At the GGA-PBEsol level, hexagonal diamond elemental tin shows an elastic tensor component C44 of 18.56 GPa, a Poisson's ratio (Hill) of 0.273, a Vickers hardness predicted by an empirical model of 3.463 GPa, a longitudinal acoustic velocity (polycrystalline average) of 3.596 km/s, a transverse acoustic velocity v_T in polycrystalline form of 2.009 km/s and a θ_D from the mean sound velocity of 204.2 K. Measurements on Sn (I41/amd) find a Poisson's ratio of 0.34 (polycrystal, rolled), a longitudinal speed of sound of 3.32 km/s (298 K), a transverse speed of sound of 1.61 km/s and a Debye temperature of 196 K (calorimetric). Measurements on Sn (body-centred tetragonal, I41/amd) find a Knoop hardness of 7 kgf/mm².
At the PET-MAD-S 1.6 (machine-learned potential) level, NaSrSb (space group P-62m, no. 189) shows an elastic tensor component C44 of 25.68 GPa, a Poisson's ratio (Hill) of 0.197, a longitudinal acoustic velocity (polycrystalline average) of 3.847 km/s, a transverse acoustic velocity v_T in polycrystalline form of 2.364 km/s and a θ_D from the mean sound velocity of 245.4 K.
At the GGA-PBEsol level, CaGaSiH (space group P3m1, no. 156) shows an elastic tensor component C44 of 41.20 GPa, a Poisson's ratio (Hill) of 0.195, a longitudinal acoustic velocity (polycrystalline average) of 5.844 km/s, a transverse acoustic velocity v_T in polycrystalline form of 3.599 km/s and a θ_D from the mean sound velocity of 464.9 K.
At the PET-OMAD-S (machine-learned potential) level, MoSb (space group P-6m2, no. 187) shows an elastic tensor component C44 of 141.9 GPa, a Poisson's ratio (Hill) of 0.288, a longitudinal acoustic velocity (polycrystalline average) of 5.112 km/s, a transverse acoustic velocity v_T in polycrystalline form of 2.791 km/s and a θ_D from the mean sound velocity of 346.7 K.
According to PET-OMAD-S (machine-learned potential), BaClI (space group P4/nmm, no. 129) has an elastic tensor component C44 of 10.88 GPa, a Poisson's ratio (Hill) of 0.306, a longitudinal acoustic velocity (polycrystalline average) of 2.955 km/s, a transverse acoustic velocity v_T in polycrystalline form of 1.562 km/s and a θ_D from the mean sound velocity of 160.0 K.
At the GGA-PBEsol level, layered lithium cobalt dioxide (space group R-3m, no. 166) (pressure: 5 GPa) shows an elastic tensor component C44 of 76.87 GPa, a Poisson's ratio (Hill) of 0.265, a longitudinal acoustic velocity (polycrystalline average) of 7.755 km/s, a transverse acoustic velocity v_T in polycrystalline form of 4.388 km/s and a θ_D from the mean sound velocity of 737.1 K. Experimentally, LiCoO2 (R-3m) at ambient pressure has a Poisson's ratio of 0.24 (pulse-echo ultrasound), a longitudinal speed of sound of 6.961 km/s (polycrystal, 95% dense, ultrasonic pulse-echo) and a transverse speed of sound of 4.088 km/s (polycrystal, 95% dense, ultrasonic pulse-echo).
According to PET-OMAD-S (machine-learned potential), AlB2-type NbB2 (space group P6/mmm) has an elastic tensor component C44 of 219.6 GPa, a Poisson's ratio (Hill) of 0.207, a longitudinal acoustic velocity (polycrystalline average) of 8.462 km/s, a transverse acoustic velocity v_T in polycrystalline form of 5.145 km/s and a θ_D from the mean sound velocity of 810.2 K. Measurements on it find a Debye temperature of 701 K.
According to MACE-MPA-0+D3(BJ) (machine-learned potential), Al₃BN₂P₂ (space group P-4m2, no. 115) has an elastic tensor component C44 of 96.59 GPa, a Poisson's ratio (Hill) of 0.273, a Vickers hardness predicted by an empirical model of 10.83 GPa, a longitudinal acoustic velocity (polycrystalline average) of 8.797 km/s, a transverse acoustic velocity v_T in polycrystalline form of 4.918 km/s and a θ_D from the mean sound velocity of 698.2 K.
According to PET-OMat-S (machine-learned potential), Ti2CuAl (space group I4/mmm) has an elastic tensor component C44 of 94.32 GPa, a Poisson's ratio (Hill) of 0.356, a longitudinal acoustic velocity (polycrystalline average) of 5.797 km/s, a transverse acoustic velocity v_T in polycrystalline form of 2.739 km/s and a θ_D from the mean sound velocity of 370.3 K.
At the r²SCAN level, platinum shows an elastic tensor component C44 of 53.25 GPa, a directionally averaged bare plasma frequency of 8.848 eV, a direction-averaged resistivity scaling figure of merit (ρ_0λ) of 3.604 10⁻¹⁶ Ω m², a Poisson's ratio (Hill) of 0.416, a longitudinal acoustic velocity (polycrystalline average) of 3.993 km/s and a transverse acoustic velocity v_T in polycrystalline form of 1.513 km/s. Measurements on it find a C44 of 73.4 GPa (single crystal, 300 K, inelastic X-ray scattering), a plasma energy of 5.1 eV, a Poisson's ratio of 0.39 (298 K, annealed), a longitudinal speed of sound of 3.96 km/s (298 K) and a transverse speed of sound of 1730 m/s, or 1.73 km/s (293 K).
At the MACE-MPA-0 (machine-learned potential) level, RbO3Br (space group R3m) (remark: doubtful: it relaxed to a cell whose proportions differ from the given one's by over 8%) shows an elastic tensor component C44 of 10.41 GPa, a Poisson's ratio (Hill) of 0.260, a longitudinal acoustic velocity (polycrystalline average) of 2.940 km/s, a transverse acoustic velocity v_T in polycrystalline form of 1.674 km/s and a θ_D from the mean sound velocity of 202.5 K.
According to GGA-PBEsol, rock-salt tantalum(IV) carbide (pressure: 2 GPa) has an elastic tensor component C44 of 183.6 GPa, a Poisson's ratio (Hill) of 0.232, a longitudinal acoustic velocity (polycrystalline average) of 6.718 km/s, a transverse acoustic velocity v_T in polycrystalline form of 3.969 km/s and a θ_D from the mean sound velocity of 590.9 K. When TaC (B1, Fm-3m) at ambient pressure is measured, the C44 is 190 GPa (single crystal, neutron data). When TaC (Fm-3m) at ambient pressure is measured, the Poisson's ratio is 0.24 (experiment of Brown et al. 1966). When TaC (NaCl type, Fm-3m) at ambient pressure is measured, the Debye temperature is 616 K (calorimetric).